First-principles data

Ba1 Ge1 Li2 S4 (P-421m, No. 113); TASK; density of states within about 0.4 eV of the Fermi level: 0.298 states/eV per atom
ordered In0.5Ga0.25Al0.25N (Amm2, No. 38), +1% uniaxial strain parallel to [100]; DFT (LDA); median energy of the optical transitions: 5.830 eV
Hf1 Nb2 O9 Pb3 (P-3m1, No. 164); MACE-MPA-0 (machine-learned potential); shear modulus (Hill average): 51.25 GPa; Young's modulus (Hill average): 138.6 GPa; elastic constant C11: 220.4 GPa; elastic constant C12: 116.1 GPa; elastic constant C13: 131.2 GPa; elastic constant C33: 212.2 GPa
Pd4 Rh1 Zn5 (P4/mmm, No. 123), +3% [001] uniaxial strain, lateral dimensions fixed; DFT-PBEsol; theoretical band gap: 0.00 eV
ordered Hf2.5Zr0.5ZnO (Amm2, No. 38), pressurized to 8 GPa; DFT-HSE06; density of states within about 0.2 eV of the Fermi level: 0.384 states/eV per atom
Ba3 S4 Zn1 (R-3c, No. 167); AM05; formation energy: -1.85 eV/atom
AgC6F5 (Cmcm); r²SCAN+D3(BJ); volume: 12.5 Å³/atom [experiment: volume 13.15 Å³/atom (173 K, diffraction)]
Al7 As2 P1 Sb4 (R3m, No. 160), pressurized to 2 GPa; r²SCAN+D4; theoretical smallest direct gap: 0.843 eV